First-principles data

Calculations on VInBa$_2$O$_6$ [P4/mmm] with PET-OMAD-S (machine-learned potential) yield a cell volume per atom of 13.5 Å3/atom.

Calculations on Sc$_2$Se$_3$ [R-3m] with DFT (PBEsol) yield a calculated bandgap of 0.94 eV. Experimentally, Sc2Se3 (Fddd) has a band gap of 2.13 eV.

With SCAN, we obtain for MoSnZr$_2$Se$_8$ [P2/m] (remark: doubtful: it includes the strain energy of another functional's geometry) a ΔE$_f$ of -0.89 eV/atom.

Calculations on hexagonal diamond Si [P6$_3$/mmc] ((0001) in-plane biaxial strain of +2.4%) with DFT (PBEsol) (remark: without LO-TO splitting) yield a maximum zone-center phonon frequency (no LO-TO splitting) of 491 cm⁻¹. Experimentally, unstrained Si (4-layer polytype, P63/mmc) has a highest zone-centre phonon of 516 cm⁻¹ (powder, Raman at room temperature).

Calculations on beta-Si$_3$N$_4$ (-1% [1-100] uniaxial strain) with GFN1-xTB (tight binding) yield a strain energy of 0.816 meV per atom and a tension-positive uniaxial stress of -2.289 GPa.

Calculations on Hf2ZrTiO8 [P-42m] (-2.4% biaxial strain in the (001) plane) with HSEsol yield a calculated bandgap of 5.03 eV.

Calculations on Ga2AlN3 [P3m1] (+3% uniaxial strain along [11-20]) with LDA (VWN) yield a hole effective mass (harmonic mean over directions) of 0.485 m_0.

With DFT (PBEsol), we obtain for SiGe [P-3m1] ((0001) in-plane biaxial strain of +1.2%) (remark: without LO-TO splitting) a maximum zone-center phonon frequency (no LO-TO splitting) of 474 cm⁻¹. When Si0.5Ge0.5 (diamond-type random alloy, Fd-3m) is measured, the highest zone-centre phonon is 490 cm⁻¹ (film, 300 K, Raman scattering).

Calculations on Tl2VO2F [C2/m] with DFT (r2SCAN) yield a largest atomic spin magnetic moment of 1.770 μB.

Calculations on Mo$_3$W$_3$B$_2$P$_2$ [Amm2] with PET-MAD-S 1.6 (machine-learned potential) yield a cell volume per atom of 12.8 Å3/atom.

With DFT (PBEsol), we obtain for FeCl$_2$ [C2/m] ((001) in-plane biaxial strain of -3%) (remark: not the ground state; doubtful) a N(E) within ~0.4 eV of E$_F$ of 0.988 states/eV per atom.

Calculations on ZrWO5 [Pmn21] with vdW-DF-cx yield an electron effective mass m* of 0.66 m_0.

With PBE+D3(BJ), we obtain for AlB5N5P [Cm] an a-axis lattice constant of 13.16 angstrom, a unit-cell edge length b of 2.511 angstrom, a lattice parameter c of 10.71 angstrom, a crystal density of 2.115 g/cm³, a mean nearest-neighbour distance of 1.522 angstrom and an interaxial angle β in the conventional cell of 126.1 deg.

Calculations on B2 FeCo with MACE-MPA-0 (machine-learned potential) (remark: without LO-TO splitting) yield a maximum zone-center phonon frequency (no LO-TO splitting) of 223 cm⁻¹.

Calculations on Sr2FeTaO6 [P4/mmm] with DFT (r2SCAN) yield an a-axis lattice constant of 3.961 angstrom, a lattice parameter c of 8.100 angstrom, a crystal density of 6.638 g/cm³, a mean nearest-neighbour distance of 2.108 angstrom, a shortest O–X distance (X in the first shell) of 1.957 angstrom and a largest O–ligand distance in the first coordination shell of 2.093 angstrom.

Calculations on MnCoAlSn [F-43m] with DFT (PBE) yield a ΔE$_f$ of 0.17 eV/atom.